PBEsol gives Hf1 O8 Si2 Sn1 in I-4m2, tetragonal a CBM effective mass of 0.42 m_e.

PBEsol predicts that Al1 As2 Fe1 O6 in C2/m, monoclinic (remark: doubtful) has a magnetic moment of 0.2 μ_B/atom.

MACE-MPA-0 (machine-learned potential) predicts that Cd1 K4 P2 in R-3m, rhombohedral ([0001] axis strained uniaxially by +2%) has a volume per atom of 36 Å³/atom.

SevenNet-l3i5 (machine-learned potential) predicts that As1 La2 O2 in I4/mmm, tetragonal has a stiffness matrix element C44 of 19.37 GPa, a Poisson's ratio (Voigt–Reuss–Hill average) of 0.281, a longitudinal wave speed cL in a polycrystal of 3.871 km s⁻¹, a S-wave velocity of the polycrystalline material of 2.135 km s⁻¹ and a θD from the mean sound velocity of 256.5 K.

PBEsol predicts that TiPdGe in P-62m (-1% uniaxial strain along [11-20]) has a volume per atom of 15 Å³/atom. Experiment gives unstrained TiPdGe (P-62m) a volume of 15.52 Å³/atom (293 K, diffraction).

PBE predicts that Ni1 Ru1 Si2 in P21, monoclinic (+2% equibiaxial strain in (001), other strain components zero) has a calculated band gap of 0.0 eV.

HSE06@PBE predicts that I1 In2 P1 in R3m, rhombohedral (pressurized to 2 GPa) has a calculated minimum direct band gap of 1.626 eV.

PBEsol+D3(BJ) predicts that Au2 In1 in I4/mmm, tetragonal has a formation energy from the elements of -0.2 eV atom⁻¹.